Calculated properties

Task: estimate the PET-OMat-S (machine-learned potential) result for Sn2Cu2AuAg3 (Amm2) (-1.5% biaxial strain in the (001) plane).
Answer: strain energy 2.121 meV per atom and direction-averaged in-plane stress σip (positive for tension) -1.213 GPa

In experiments on GaP (F-43m), the volume is 20.24 Å³/atom (diffraction).
Q: What does GFN1-xTB (tight binding) give for zinc blende GaP?
A: The mean atomic volume is 22.5 Å³ per atom.